First-principles data

SnGe (space group P-3m1)
functional: GGA-PBE
V/N: 30 Å³ per atom

LaSbTe (space group No. 129), neutral vacant La site, 24-atom cell
functional: GGA-PBE
remark: doubtful
electronic density of states near the Fermi level (within about 0.4 eV): 0.524 states/eV per atom

TiCoNi2Al2 intermetallic (space group No. 38), (010) slab, 8.3 Å film
functional: GGA-PBEsol
average nearest-neighbor distance: 2.419 Å
distance between the top and bottom atomic planes of the slab: 6.387 Å
minimum nearest-neighbour distance: 2.356 Å

LiNaNbO6Ta (space group No. 146)
functional: HSE06@PBE
theoretical Eg: 5.1 eV

GeSi2 (space group No. 8), neutral Ge antisite on the Si site (site 3 of 5), 36-atom cell, Ge-rich
functional: MACE-MPA-0 (machine-learned potential)
defect formation energy: 0.1 eV

AlIn2Ga3As6 (space group P31m)
functional: PBE+D3(BJ)
ΔHf: -0.3 eV/atom

scandium gallium oxide Sc3GaO6 (space group No. 146)
functional: LDA
remark: doubtful: it includes the strain energy of another functional's geometry
ΔHf: -3.5 eV/atom

hafnium tin oxide HfSn3O8 (space group No. 65), Bi incorporated on the Sn sublattice (site 1 of 2), 1 in 6
functional: r²SCAN
lattice constant a: 6.823 Å
b: 6.825 Å
lattice constant c: 6.512 Å
⟨dNN⟩ (dopant site, 6-fold coordination): 2.210 Å
volumetric strain based on volume per atom: 3.294 %

CoFe intermetallic, thin film exposing the (110) face, about 10 Å thick
functional: GGA-PBEsol
WF: 5.0 eV

cobalt nickel silicide CoNiSi4 (space group No. 166)
functional: rev-vdW-DF2
remark: doubtful: it includes the strain energy of another functional's geometry
ΔHf: -0.4 eV/atom

yttrium aluminum nitride Y3AlN4 (space group No. 166), (11-20) slab, 5.0 Å film
functional: GGA-PBEsol
electron affinity: 2.9 eV

hafnium titanium nitride HfTi2N3 (space group No. 164), (10-10) slab, 7.9 Å film
functional: r2SCAN+SOC
remark: doubtful: it includes the strain energy of another functional's geometry
surface energy: 2.7 J/m2

C7GeSi7Sn (space group No. 160)
functional: MACE-MPA-0 (machine-learned potential)
V/N: 12 Å³ per atom

indium arsenide InAs, thin film exposing the (110) face, about 13 Å thick, with Sb for the outermost As
functional: r²SCAN
electron affinity: 4.0 eV

thortveitite-type O7Sc2Si2
functional: rigid-ion Morse (force field)
V/N: 12 Å³ per atom
lab value: volume 11.47 Å³/atom (diffraction)

lanthanum manganese ruthenium silicide LaMnRuSi2 (space group No. 119), (100) slab, 8.1 Å film
functional: WC
remark: doubtful: it includes the strain energy of another functional's geometry
surface energy: 2.1 J/m2